Ti6WAl5 (space group Cmmm, #65) by SevenNet-0 (machine-learned potential) => ΔH_f -0.42 eV per atom
Rb2PoCl6 (space group I4/m) by DFT-PBEsol (remark: without LO-TO splitting) => top zone-centre optical mode 282 cm⁻¹
PdAu2Zn6 (space group C2/m) by optPBE-vdW => calculated band-gap energy 0.00 eV
Mg2Cd3S5 (space group R3m, #160), neutral missing S atom (V_{S}) (site 5 of 5), 30-atom supercell, referenced to the pure elements by DFT-PBEsol => energy of formation 3.61 eV
SnGe2(001) slab (space group I41/amd, #141), hydrogen-terminated film, 9.0 Å thick by hybrid DFT (HSE06) => calculated band-gap energy 1.10 eV
In3PAsSb (space group P-4m2, #115), neutral P-on-As antisite (P_{As}), 24-atom supercell, referenced to the pure elements by MS-B86bl (remark: doubtful: it includes the strain energy of another functional's geometry) => energy of formation 0.08 eV
NbCoP(100) slab (space group Pnma, #62), 6.1 Å thick layer by hybrid DFT (HSE06) => electron work function 4.65 eV
Zr2Ni7 (space group C2/m, #12) by DFT (LDA) (remark: doubtful: it includes the strain energy of another functional's geometry) => ΔH_f -0.46 eV per atom [lab value: formation enthalpy = -413.4 kJ/mol (powder, calorimetry)]
Y5GaGe3 (space group Cm, #8) by hybrid DFT (HSE06) => ΔH_f -0.88 eV per atom
WFePd6 (space group P4/mmm, #123), neutral Pd-on-Fe antisite (Pd_{Fe}), 32-atom supercell, referenced to the pure elements by vdW-DF2 (remark: doubtful: it includes the strain energy of another functional's geometry) => energy of formation -0.09 eV
BaRhIn2, film with its surfaces parallel to the (001) planes, thickness ≈ 8 Å, Ga substituted for the outermost In by SCAN+rVV10 => calculated band-gap energy 0.00 eV
Zr2ZnSi (space group Amm2, #38), neutral missing Zr atom (V_{Zr}) (next to 4 Si and 3 Zn), 28-atom supercell by hybrid DFT (HSE06) => density of states N(E) averaged over approximately E_F ± 0.4 eV 0.510 states/eV per atom